First-principles data

- C16H8Br2N2O2 (P2_1/c): MACE-MPA-0+D3(BJ) (machine-learned potential) volume per atom 11.8 A^3/atom; vs experiment: volume = 11.51 Å³/atom (298 K, diffraction)
- Au7Al3 (C2/m): PET-MAD-S 1.6 (machine-learned potential) volume per atom 17.3 A^3/atom
- In2CuCrS4 (Amm2): DFT (LDA) volume per atom 21.5 A^3/atom
- InGa3Al3Sb7 (R3m): DFT (r2SCAN) volume per atom 30.0 A^3/atom
- Ag2HfSeO6 (Fm-3m): DFT (PBEsol) volume per atom 11.3 A^3/atom
- V2Ru3 (I4/mmm): DFT (r2SCAN) volume per atom 13.6 A^3/atom
- TaPtSi (Pnma), +0.75% biaxial strain in the (001) plane: hybrid DFT (HSE06) volume per atom 15.1 A^3/atom
- Ba3ZnS4 (R-3c): AM05 volume per atom 28.8 A^3/atom
- TaZnAl2 (P4/mmm): BEEF-vdW volume per atom 15.7 A^3/atom
- In3AlGa2P3Sb3 (P31m): DFT (PBEsol) volume per atom 27.0 A^3/atom
- In3Ga2AsSb4 (R3m): DFT (PBEsol) volume per atom 30.9 A^3/atom
- Ta3Ti3WIr5 (Cmm2), at 10 GPa: DFT (r2SCAN) volume per atom 15.0 A^3/atom
- eta2-AlCu (C2/m): PET-OMat-S (machine-learned potential) volume per atom 14.0 A^3/atom; vs experiment: volume = 14.03 Å³/atom (diffraction)
- La4SnPTe2 (P2/m): DFT (PBEsol) volume per atom 31.6 A^3/atom
- B20 MnSi (P2_13): MACE-MPA-0 (machine-learned potential) volume per atom 11.8 A^3/atom; vs experiment: volume = 11.82 Å³/atom (diffraction)
- V2Pb (I4/mmm): DFT (r2SCAN) volume per atom 16.6 A^3/atom
- TiPdGe (Pnma), at 20 GPa: DFT (PBEsol) volume per atom 13.8 A^3/atom; vs experiment: TiPdGe (P-62m) at ambient pressure: volume = 15.52 Å³/atom (293 K, diffraction)
- Sc4Co (I4/m): DFT (r2SCAN) volume per atom 21.0 A^3/atom
- orthorhombic ZnGeN2 (Pna2_1): DFT (PBEsol) volume per atom 11.3 A^3/atom; vs experiment: volume = 11.40 Å³/atom (diffraction)
- U2PN2 (I4/mmm): BEEF-vdW volume per atom 16.6 A^3/atom
- VSe (P63/mmc), -1% biaxial strain in the (0001) plane: PET-OMat-S (machine-learned potential) (remark: not the ground state) volume per atom 17.7 A^3/atom; vs experiment: unstrained VSe (P63/mmc): volume = 16.59 Å³/atom (diffraction)
- Co3Pt2 (P-3m1), -1.5% biaxial strain in the (0001) plane: MACE-MPA-0 (machine-learned potential) volume per atom 13.0 A^3/atom
- CaLaCd (I4mm): DFT (r2SCAN) volume per atom 33.3 A^3/atom
- SrMgPt4Sn2 (R-3m), +1% uniaxial strain along [0001]: DFT (PBEsol) volume per atom 19.9 A^3/atom